With r2SCAN meta-GGA, we obtain for InGaScP₃ in P6₃mc a cell volume per atom of 24 A^3/atom.

With SevenNet-0 (machine-learned potential), we obtain for W₂NbB₂ in P4/mbm a cell volume per atom of 12 A^3/atom.

With HSE06 hybrid DFT, we obtain for BaSr₃Ni₄Si₄ in I4mm (+2.25% biaxial strain in the (100) plane) a cell volume per atom of 25 A^3/atom.

Calculations on HgPbF₆ in R3̄ with r2SCAN meta-GGA yield a cell volume per atom of 16 A^3/atom.

With DFT (PBEsol), we obtain for Mg₃ZnO₄ in R3̄m a cell volume per atom of 9 A^3/atom.

Experiment gives unstrained Bi2SeO5 (Aem2) a volume of 15.91 Å³/atom (293 K, diffraction). With rVV10, we obtain for α-Bi₂SeO₅ (+1.6% biaxial strain in the (100) plane) a cell volume per atom of 17 A^3/atom.

With r²SCAN+D3(BJ)-ATM, we obtain for V₅Mo in P3̄m1 (-1.2% biaxial strain in the (0001) plane) a cell volume per atom of 13 A^3/atom.

With DFT (PBEsol), we obtain for KScMnCl₆ in P312 a cell volume per atom of 28 A^3/atom.

With PET-OMat-S (machine-learned potential), we obtain for Pd4AgAl5 in P4/mmm a cell volume per atom of 15 A^3/atom.

Measurements on TiO2 (P42/mnm) find a volume of 10.39 Å³/atom (diffraction). Calculations on TiO₂ (titanium dioxide) in C2/m with r2SCAN meta-GGA yield a cell volume per atom of 12 A^3/atom.

Calculations on Mg3Au4Al in P4/mmm with optB86b-vdW yield a cell volume per atom of 17 A^3/atom.

Calculations on Mg₆Hf₂ZrIn₃ in C2/m with r2SCAN meta-GGA yield a cell volume per atom of 21 A^3/atom.

With MACE-MPA-0 (machine-learned potential), we obtain for Ca₂Cu₂PAs in P6̄m2 (+1.6% uniaxial strain along [1-100]) a cell volume per atom of 20 A^3/atom.

Calculations on Rb₄KH₅ in R3̄m (-3% biaxial strain in the (0001) plane) with DFT-LDA yield a cell volume per atom of 23 A^3/atom.

With r2SCAN meta-GGA, we obtain for Sr₂IrCd in Cm (+2.25% biaxial strain in the (001) plane) a cell volume per atom of 37 A^3/atom.

With r2SCAN meta-GGA, we obtain for Lu4SnC2Sb in P-6m2 a cell volume per atom of 20 A^3/atom.

With DFT (PBEsol), we obtain for Cs₄Ca₂Te₃S in Cm a cell volume per atom of 45 A^3/atom.

With r2SCAN meta-GGA, we obtain for Ga₅P₄Sb in Imm2 a cell volume per atom of 22 A^3/atom.

Calculations on MgO2 in Pa-3 (-1% biaxial strain in the (001) plane) with optB88-vdW yield a cell volume per atom of 10 A^3/atom.

Calculations on ZrIr₂Zn in P4/mmm (-0.75% biaxial strain in the (110) plane) with vdW-DF3-opt1 yield a cell volume per atom of 15 A^3/atom.

Calculations on ZrHf₂S₂Se₄ in C2 with rVV10 yield a cell volume per atom of 25 A^3/atom.

With MS1, we obtain for NiAl₂ in Fm3̄m a cell volume per atom of 15 A^3/atom.

Measurements on PdSb2 (Pa-3) find a volume of 22.45 Å³/atom (diffraction). Calculations on PdSb₂ (palladium diantimonide) in Pnnm with vdW-DF2 yield a cell volume per atom of 27 A^3/atom.

Calculations on CsRbTeSe in P3m1 with N12-SX yield a cell volume per atom of 47 A^3/atom.

Calculations on Ge₂As₂Te₅ in P3̄m1 with vdW-DF-cx yield a cell volume per atom of 27 A^3/atom.

Calculations on Mg₂Cd₂Hg₂TeS₅ in C2 with HSE06 hybrid DFT yield a cell volume per atom of 26 A^3/atom.

Calculations on V₂CuS₄ in Imm2 with r2SCAN meta-GGA yield a cell volume per atom of 18 A^3/atom.

Experimentally, LiTaO3 (R3c) at ambient pressure has a volume of 10.56 Å³/atom (diffraction). With optPBE-vdW, we obtain for ferroelectric lithium tantalate (at 10 GPa) a cell volume per atom of 10 A^3/atom.

With MACE-MPA-0 (machine-learned potential), we obtain for ZnPd₅As in P4/mmm a cell volume per atom of 16 A^3/atom.

Calculations on Rh2In2Sn in P-3m1 with SevenNet-l3i5 (machine-learned potential) yield a cell volume per atom of 20 A^3/atom.

Calculations on MgCu₂GeSeTe₃ in Cm with PET-MAD-S 1.6+D3(BJ) (machine-learned potential) yield a cell volume per atom of 26 A^3/atom.

With DFT (PBEsol), we obtain for MgCdTe₂ in P4̄m2 (+2.4% biaxial strain in the (001) plane) a cell volume per atom of 34 A^3/atom.